First-principles data

Hg$_2$CdTe$_3$ (P$\bar{3}$m1), at the lattice parameters of Hg$_2$ZnTe$_3$
functional: PBEsol+D3(BJ)
calculated band gap: 0.00 eV

SrMg$_2$P$_2$O$_8$ (R$\bar{3}$)
functional: PBEsol
electron effective mass: 0.43 electron masses

Y$_6$Sb$_5$S (C2/m)
functional: PET-MAD-S 1.6 (machine-learned potential)
shear modulus (Hill average): 37.74 GPa
Young's modulus (Hill average): 93.98 GPa
Poisson's ratio (Hill average): 0.245
longitudinal speed of sound in a polycrystal: 4.419 km/s
transverse speed of sound in a polycrystal: 2.568 km/s
elastic Debye temperature: 278.1 K

InGa4P3Sb2 (Imm2)
functional: r2SCAN
volume: 24.5 Å³ per atom

Gd3Te2F4 (I4/mmm)
functional: r2SCAN
remark: without LO-TO splitting
highest zone-center phonon: 338 cm⁻¹

SrZrSeO$_6$ (P312)
functional: SCAN
remark: doubtful: it includes the strain energy of another functional's geometry
formation energy: -2.35 eV per atom

Ba$_3$NdZn$_4$ (P4/mmm)
functional: PBEsol
formation energy: -0.16 eV per atom

Ba$_3$Cr$_2$O$_8$ (R$\bar{3}$m), (10$\bar{1}$0) biaxial strain, ε = +1.5%
functional: PBEsol
magnetic moment: 0.15 μB per atom

Zr$_2$CrAg (P4/mmm), (001) biaxial strain, ε = -2%
functional: r2SCAN
lattice constant a: 3.159 Å
lattice constant c: 7.358 Å
density: 7.742 g/cm³
mean distance to the nearest neighbour: 2.817 Å
shortest distance from Cr to its first shell of neighbours: 2.733 Å
longest distance from Cr to its first shell of neighbours: 2.733 Å

CoPd$_2$ (Cmcm), +−+− spin arrangement
functional: r2SCAN
density of states within about 0.4 eV of the Fermi level: 1.000 states/eV per atom
largest spin moment on one atom: 2.145 μB
energy relative to the parallel start: 128.8 meV per Co atom

Mg$_3$Al$_2$O$_6$ (R3m)
functional: HSEsol
calculated smallest direct gap: 5.506 eV
hole mass (harmonic mean over directions): 2.685 m_e

VZrCN (R3m), uniaxially strained by -1% along [0001]
functional: PBEsol
volume: 10.3 Å³ per atom

Co$_5$Al (P$\bar{6}$2m), (0001) biaxial strain, ε = +1%
functional: r2SCAN
density of states within about 0.2 eV of the Fermi level: 0.672 states/eV per atom
spin polarisation near the Fermi level: -57.18 %
largest spin moment on one atom: 1.810 μB

AgBGeO$_4$ (I$\bar{4}$)
functional: MACE-MPA-0+D3(BJ) (machine-learned potential)
bulk modulus: 115 GPa

CdMgSSe (Pmm2)
functional: PBEsol
density: 4.063 g/cm³
mean distance to the nearest neighbour: 2.524 Å
lattice constant a: 4.176 Å
lattice constant b: 4.179 Å
lattice constant c: 11.61 Å
mean distance from the Mg site to its 4 nearest neighbours: 2.488 Å

CoAlGe (I-4m2)
functional: r2SCAN
remark: doubtful
energy relative to the P4/nmm order: -49.32 meV/atom

NbMnCoPt (Pmmm)
functional: r2SCAN
remark: doubtful
volume: 14.0 Å³ per atom

CuV2O6 (P-1), -1.6% biaxial strain in the (001) plane
functional: HSE06
longest distance from V to its first shell of neighbours: 1.999 Å
strain normal to the (001) plane: 0.956 %

HgNiC4N4S4 (I-4)
functional: PBEsol
magnetic moment: 0.14 μB per atom

Pd$_5$SnGa (P4/mmm)
functional: PET-OMAD-S (machine-learned potential)
remark: without LO-TO splitting
highest zone-center phonon: 244 cm⁻¹

Li$_2$AgIn (F$\bar{4}$3m)
functional: r2SCAN
lattice constant a: 6.535 Å
density: 5.631 g/cm³
mean distance to the nearest neighbour: 2.830 Å
experimental value: a = 6.58 Å (X-ray powder diffraction)

TiTaO$_4$ (I$\bar{4}$m2)
functional: SevenNet-l3i5 (machine-learned potential)
lowest optical phonon at the zone centre (negative if imaginary): 97.77 cm⁻¹

PbVNO2 (P4/mmm), on the lattice of PbTaNO2
functional: PBEsol
calculated band gap: 0.00 eV

YNbO$_4$ (I4$_1$/amd)
functional: HSE06
electron effective mass: 0.99 electron masses

VNi$_7$ (Fm$\bar{3}$m), (001) biaxial strain, ε = +2%
functional: LDA
magnetic moment: 0.11 μB per atom

TaMo$_2$ (Fd$\bar{3}$m)
functional: r2SCAN
density: 12.14 g/cm³
mean distance to the nearest neighbour: 2.773 Å
lattice constant a: 7.416 Å
mean distance from the Mo site to its 6 nearest neighbours: 2.622 Å

NbPtPb (P$\bar{6}$2m)
functional: PET-OMAD-S (machine-learned potential)
elastic constant C44: 31.55 GPa
Poisson's ratio (Hill average): 0.420
longitudinal speed of sound in a polycrystal: 3.589 km/s
transverse speed of sound in a polycrystal: 1.330 km/s
elastic Debye temperature: 169.4 K

Pb$_5$ZnSe$_3$Te$_3$ (P3m1)
functional: HSE06
calculated band gap: 0.87 eV

PdAg$_2$Te (Cmcm)
functional: r2SCAN
density: 9.024 g/cm³
mean distance to the nearest neighbour: 2.692 Å
lattice constant a: 8.301 Å
lattice constant b: 6.896 Å
lattice constant c: 5.783 Å
mean distance from the Te site to its 6 nearest neighbours: 2.828 Å

Li$_2$S (Pnma)
functional: PBEsol+D3
bulk modulus: 48 GPa
experimental value: bulk modulus 137 GPa (anti-PbCl2 type)

ordered Na$_{0.25}$Li$_{0.75}$O (P1), P1-type ordering
functional: r2SCAN
electron effective mass: 1.05 electron masses

HfSnS$_3$Se (Cm), uniaxially strained by -1.6% along [010]
functional: r2SCAN+D3(BJ)
longest distance from Se to its first shell of neighbours: 2.678 Å
mean transverse strain: 0.365 %